First-principles data

| Formula | Symmetry | System | Method | Remark | Result | experiment |
|---|---|---|---|---|---|---|
| RbKBa2Sb2 | P-6m2 | on the lattice of CsKBa2Sb2 | HSE06 | - | calculated E_g^dir 0.965 eV | - |
| WCoPt2 | I4/mmm | spins ferromagnetic | SOGGA11 | doubtful: the average over energy may be far from the value at the Fermi level itself, and can even change the other way | N(E) within ~0.4 eV of E_F 1.081 states/eV per atom | - |
| CdHgSSe | R3m, #160 | - | r2SCAN | - | ΔE_f -0.48 eV per atom | - |
| CrFeIr₂ | Pmmm, #47 | +1% biaxial strain parallel to (001) | TM | doubtful | calculated band gap E_g 0.00 eV | - |
| MnFe₃N₄ | Pc, #7 | - | PBEsol | - | volume 9.2 Å³/atom | - |
| Mg₂Zn₂STe₃ | R3m, #160 | - | GAM | - | volume 30.6 Å³/atom | - |
| Ba₂SrFe₃O₉ | P3̄m1, #164 | - | PBEsol | - | magnetic moment 0.70 μ_B/atom | - |
| Sr₃PtIn₃Sn₂ | P6̄2m, #189 | uniaxial ε_[0001] = +1%, ε_⊥ = 0 | mBEEF | - | calculated band gap E_g 0.00 eV | - |
| C26H8F4N4S2 | P21/c | at 1 GPa | LDA | doubtful: the gap is so narrow that the bands may be inverted | conduction-band effective mass 1.91 m_0 | - |
| Ti₄InSnC₂ | P6̄m2, #187 | - | GAM | - | volume 14.9 Å³/atom | - |
| Ba₂Mo₂CO₅ | P4/mmm, #123 | - | r2SCAN | - | N(E) within ~0.2 eV of E_F 0.286 states/eV per atom | - |
| YMnC₂ | Cmcm, #63 | magnetic configuration: parallel | HSEsol | - | magnetic moment 0.48 μ_B/atom | - |
| NbMo₂Ru₃ | P6̄m2, #187 | - | SevenNet-0 (machine-learned potential) | - | ΔE_f -0.03 eV per atom | - |
| PbGeS2O8 | R-3m | - | HSE06 | - | theoretical density 5.173 g/cm^3; nearest-neighbor distance averaged over all atoms 1.644 Å; cell parameter a 5.370 Å; cell parameter along the c axis 18.20 Å; average distance from the Pb site to its 14 nearest neighbors 2.985 Å | - |
| NiAs-type IrSn | - | - | HSE06 | - | volume 19.3 Å³/atom | volume 19.05 Å³/atom (diffraction) |
| MAX-phase Zr₂InN | - | - | LAK | - | calculated band gap E_g 0.00 eV | - |
| Sc4Ag2AuAl | R-3m | - | AM05 | doubtful: it includes the strain energy of another functional's geometry | ΔE_f -0.46 eV per atom | - |
| Ni₃Sn | I4/mmm, #139 | - | PET-OMat-S (machine-learned potential) | - | Voigt–Reuss–Hill shear modulus 55.49 GPa; VRH-averaged elastic modulus E 149.5 GPa; C11 223.6 GPa; C12 114.9 GPa; C13 148.4 GPa; C33 197.1 GPa | - |
| Ti₅In₄Si | P4/mmm, #123 | - | OFR2 | doubtful: it includes the strain energy of another functional's geometry | ΔE_f -0.29 eV per atom | - |
| Pt₂AuAl | P4/mmm, #123 | - | MS1 | - | ΔE_f -0.66 eV per atom | - |
| InTeCl | C2/m | - | SCAN | doubtful: the cells may differ in a second way, such as a distortion that only some of them made, so their differences needn't come from the stated change | conduction-band effective mass 0.47 m_0 | - |
| UPS | P4/nmm, #129 | - | r2SCAN | - | magnetic moment 0.83 μ_B/atom | saturation moment per atom 0.3467 μB (5 K, spontaneous moment from easy-axis magnetisation) |
| C₄OS₅ | Pc, #7 | pressure: 2 GPa | vdW-DF-cx | - | m_h* (harmonic average over directions) 1.588 m_0 | - |
| Fe₃Ir | P6₃/mmc, #194 | -1.5% biaxial strain parallel to (0001) | r2SCAN | - | out-of-plane strain normal to (0001) 0.812 % | - |
| Co₂Pt₂Cu | Imm2, #44 | - | PBEsol | - | calculated band gap E_g 0.00 eV | - |
| Ti₃Co₄Cu | R3̄m, #166 | - | AM05 | - | volume 11.9 Å³/atom | - |
| TiBrI₂ | Ama2, #40 | - | HSE06+D3(BJ) | - | maximum spin magnetic moment on a single atom 0.929 μ_B | - |
| C₃₆H₃₀N₄ | P1̄, #2 | pressure: 2 GPa | TM | - | calculated band gap E_g 0.74 eV | - |
| MgCd₅Te₆ | C222, #21 | - | HSE06 | - | cell parameter a 6.542 Å; b-axis length 19.64 Å; cell parameter along the c axis 6.547 Å; theoretical density 5.339 g/cm^3; nearest-neighbor distance averaged over all atoms 2.822 Å | - |
| Sr₂SnH₈ | C2/m, #12 | - | HSE06 | doubtful: it includes the strain energy of another functional's geometry | ΔE_f -0.13 eV per atom | - |
| NbZn₄ | R3̄m, #166 | - | PBEsol | - | volume 14.9 Å³/atom | - |
| TaW₂Ag | Fm3̄m, #225 | - | r2SCAN | - | N(E) within ~0.2 eV of E_F 0.839 states/eV per atom | - |